DFT results

compound & space group & system & lab value & functional & volume [Å³ per atom] \\
\hline
Ba2O6SnTi & Pmm2 & - & - & SevenNet-l3i5 (machine-learned potential) & 14.0 \\
BN2Sb & P3m1 & - & - & LDA & 12.9 \\
ordered HgSe0.5Te0.5 & P3m1 & uniaxially strained by +1% along [11-20] & - & Stillinger-Weber (force field) & 30.9 \\
ordered Ge0.5Si0.5O2 & Pmma & - & - & rigid-ion Morse (force field) & 18.9 \\
GeH3LiO3 & Pna21 & - & - & PBE+D3(BJ) & 10.0 \\
CFeO2Sr & P4/mmm & - & - & LDA & 11.1 \\
Co2Nb & Fd-3m & - & volume = 12.95 Å³/atom (diffraction) & MACE-MPA-0 (machine-learned potential) & 12.8 \\
ordered Ta0.5Nb0.5C & P-6 & under 5 GPa pressure & - & AM05 & 11.7 \\